DFT results

In the lab, unstrained GaAgO2 (3-layer polytype, R-3m) shows a band gap of 2.5 eV (powder, diffuse reflectance). Calculations on 2H-GaAgO2 (-3.6% biaxial strain in the (0001) plane) with rSCAN yield a calculated band gap of 1.0 eV.
Calculations on Pb2RbCsBr6 [P4/mmm, #123] (on the lattice of CsRbPb2I6) with HSE06@PBE yield a calculated band gap of 2.8 eV.
With GGA-PBE, we obtain for beta1-ZnNi (-2.4% biaxial strain in the (001) plane) a calculated band gap of 0.0 eV.
With HSE, we obtain for antiperovskite AuRb3O [Pm-3m, #221] (remark: doubtful: the step to a band edge, which was taken from another method's bands, may not hold here) a calculated band gap of 1.0 eV.